DFT results

formula, symmetry, system, method, remark, calculated VBM–CBM gap [eV], experiment
LaGa6AlN8, P-42m, -, WC, -, 0.8, -
cubic antiperovskite Ca3GeO, Pm-3m, -0.75% uniaxial strain along [001], WC, -, 0.0, "unstrained Ca3GeO (Imma): band gap 0.8 eV (powder, diffuse reflectance)"
Sn2Zn2Cu4SeS7, Pm, -, HSE06, -, 1.2, -
BiLiTe2, R-3m, -, HSE06, -, 1.6, -
AsS2, C2/m, -, HSE06+D3(BJ), -, 1.6, -
Al3P2As, Pmm2, -, HSE06, -, 2.0, -
AlNb2W3, P2/m, -, HSE06, -, 0.0, -
Ti2SSeTe2, R3m, -, HSE06, -, 0.8, -
Pd3B2, R-3c, -, HISS+SOC, -, 0.0, -
PbSiO4, P-421m, -, HSE06, -, 1.7, -
Ga2AlSb3, P3m1, -, optB88-vdW, doubtful: the gap is so narrow that the bands may be crossed or inverted, 0.1, -
ZrSi2C3, Imm2, -1.5% uniaxial strain along [010], mBJ, -, 1.2, -